Computed values

## SiSe2F5 (space group C2/m, No. 12)
HSE06+D3(BJ) results
volume: 16 Å3/atom

## Zn2MgS3 (space group I-4m2, No. 119)
r²SCAN results
volume: 21 Å3/atom

## ordered Mg0.5Zn0.5O (space group Cm, No. 8)
MACE-MPA-0 (machine-learned potential) results
volume: 12 Å3/atom

## Sn3Ag (space group R-3m, No. 166)
PET-OMat-S (machine-learned potential) results
volume: 26 Å3/atom

## Ga2BaTe4 (space group Cccm, No. 66)
HSE results
volume: 36 Å3/atom

## ordered Sr0.5Ca0.5O2 (space group C2, No. 5), -3% isotropic strain within the (001) plane
r²SCAN results
volume: 13 Å3/atom

## Ir2Mn (space group Cmmm, No. 65), +1.2% axial strain in the [010] direction
r2SCAN+rVV10 results
volume: 14 Å3/atom

## ordered W0.5Mo0.5Pt2 (space group P4/mmm, No. 123), +2.4% axial strain in the [001] direction
GGA-PBEsol results
volume: 15 Å3/atom

## SnZr2S2Se4 (space group P3m1, No. 156)
DFT-LDA results
volume: 23 Å3/atom

## CuAl2-type In2Ag
r2SCAN-L results
volume: 23 Å3/atom
measured: volume = 22.17 Å³/atom (diffraction)

## Sn2CSi (space group P-6m2, No. 187)
r²SCAN results
volume: 22 Å3/atom

## AlCuRh2 (space group P4/mmm, No. 123)
MACE-MPA-0 (machine-learned potential) results
volume: 13 Å3/atom

## tetragonal MnN
GGA-PBEsol results
volume: 9 Å3/atom

## MgCuAgSiSe4 (space group I-4, No. 82)
AM05 results
volume: 23 Å3/atom

## LaCuAs (space group P63/mmc)
optPBE-vdW results
volume: 22 Å3/atom

## HfRb2Cl6 (space group R-3, No. 148)
r2SCAN+D3(BJ)-ATM results
volume: 29 Å3/atom